{"formula": "Sr3P2O8(01-12) [R-3m]/GeTe(110) [Fm-3m] heterojunction", "xc": "r²SCAN+rVV10 with HSE06 band edges", "valence offset (film less substrate) [eV]": -3.83, "conduction offset (film less substrate) [eV]": 3.42}
{"formula": "Na(110) [Im-3m] on top of V3Sn(100) [Pm-3n], lattice match 4", "xc": "r²SCAN+rVV10", "work of separation [J/m²]": 1.21, "shortest distance across [Å]": 3.09, "contact potential [eV]": -1.48}
{"formula": "bilayer with TeO2 on top of In2Se3-oct", "xc": "r²SCAN+rVV10 with HSE06 band edges", "remark": "this method failed a lab check: barrier for holes", "hole barrier from the lower sheet into the upper [eV]": -0.287}
{"formula": "bilayer with ZrSe2 on top of GeS", "xc": "r²SCAN+rVV10 with HSE06 band edges", "electron barrier from the lower sheet into the upper [eV]": -1.69}
{"formula": "Sc5GeTe4", "sg": "R-3m", "xc": "r²SCAN+rVV10", "density [g/cm³]": 5.51, "energy above competing phases [meV/atom]": 54, "cohesive energy [eV/atom]": 4.77, "states at Fermi level [per eV per atom]": 0.57}
{"formula": "Gd2Ti2O7(110) [Fd-3m]/Sr2GeSe4(100) [Ama2] heterojunction, lattice match 2", "xc": "r²SCAN+rVV10 with HSE06 band edges", "remark": "4f levels left out", "valence offset (film less substrate) [eV]": -2.05, "conduction offset (film less substrate) [eV]": -0.187}
{"formula": "a-BScO3 on 4H-SiC", "xc": "r2SCAN", "remark": "a learned potential made the glass", "insulator density [g/cm³]": 2.60, "insulator's optical permittivity": 2.93}
{"formula": "LaPt2(100) [Fd-3m] on top of TiO2(112) [I41/amd]", "xc": "r²SCAN+rVV10", "remark": "this method failed a lab check: work of separation", "work of separation [J/m²]": 1.72}
{"formula": "zircon-type scandium orthovanadate", "xc": "r2SCAN", "calculated least direct gap [eV]": 3.02, "experimental value": "optical gap = 3.49 eV (77 K, lowest band of the luminescence excitation spectrum)"}
{"formula": "LaSn3(110) [Pm-3m] on top of Au(110) [Fm-3m], lattice match 2", "xc": "r²SCAN+rVV10", "work of separation [J/m²]": 2.24, "shortest distance across [Å]": 2.65, "contact potential [eV]": -1.74}
{"formula": "TaC(100) [Fm-3m] on top of Nb2GaC(0001) [P63/mmc], lattice match 2", "xc": "r²SCAN+rVV10", "work of separation [J/m²]": 3.91, "shortest distance across [Å]": 2.25, "contact potential [eV]": -1.14}
{"formula": "Im-3m Na(110) on P63/mmc MoS2(0001)", "xc": "r²SCAN+rVV10", "remark": "this method failed a lab check: work of separation", "work of separation [J/m²]": 0.755}
{"formula": "CoSi2(111) [Fm-3m] on top of CaCO3(0001) [R-3c]", "xc": "r²SCAN+rVV10 with HSE06 band edges", "remark": "this method failed a lab check: a barrier's change between two metals on one substrate", "electron barrier [eV]": 3.21, "hole barrier [eV]": 3.92}
{"formula": "Sr2CaO3", "sg": "P-3m1, no. 164", "xc": "r2SCAN", "bulk modulus [GPa]": 100}
{"formula": "InP/Hg0.5Cd0.5S0.9375Se0.0625 heterojunction on InP(110)", "xc": "HSE06 with spin–orbit coupling", "hole barrier from the first layer into the second [eV]": 0.321, "calculated first layer's gap [eV]": 1.38, "calculated second layer's gap [eV]": 1.12}
{"formula": "Y3Ge5(011) [Fdd2] on top of MgPd(100) [Pm-3m]", "xc": "r²SCAN+rVV10", "work of separation [J/m²]": 2.78, "shortest distance across [Å]": 2.39, "contact potential [eV]": -0.342}
{"formula": "Ta(111) [Im-3m] on top of K3Sb(10-10) [P63/mmc]", "xc": "r²SCAN+rVV10 with HSE06 band edges", "remark": "this method failed a lab check: a barrier's change between two metals on one substrate", "electron barrier [eV]": -0.0855, "hole barrier [eV]": 0.954}
{"formula": "NbAu2(10-10) [P6/mmm] on top of GdVO4(100) [I41/amd]", "xc": "r²SCAN+rVV10", "shortest distance across [Å]": 1.93, "interface dipole [eV]": -0.439}
{"formula": "Cd(0001) on HfGeO4(001) (scheelite structure)", "xc": "r²SCAN+rVV10 with HSE06 band edges", "electron barrier [eV]": 1.21}
{"formula": "P63/mmc AgAlO2(11-20) on C2/c BiVO4(110)", "xc": "r²SCAN+rVV10 with HSE06 band edges", "valence offset (film less substrate) [eV]": 0.625, "conduction offset (film less substrate) [eV]": 0.363}
{"formula": "La2CdO4", "sg": "Pnma, no. 62", "xc": "r2SCAN", "shear modulus [GPa]": 35, "Young's modulus [GPa]": 95}
{"formula": "Cu2ZnSnS4(001) [I-4]/LaAlO3(100) [Pm-3m] heterojunction", "xc": "r²SCAN+rVV10 with HSE06 band edges", "valence offset (film less substrate) [eV]": 2.11, "conduction offset (film less substrate) [eV]": -1.43}
{"formula": "Na3Sb(10-10) [P63/mmc]/BeS(110) [F-43m] heterojunction", "xc": "r²SCAN+rVV10 with HSE06 band edges", "valence offset (film less substrate) [eV]": 2.74, "conduction offset (film less substrate) [eV]": -0.446}
{"formula": "HfZrO4(001) [P-1] [baddeleyite (001)] on top of ZrO2(110) [Fm-3m]", "xc": "r²SCAN+rVV10", "work of separation [J/m²]": 2.12, "shortest distance across [Å]": 1.94, "interface dipole [eV]": 1.71}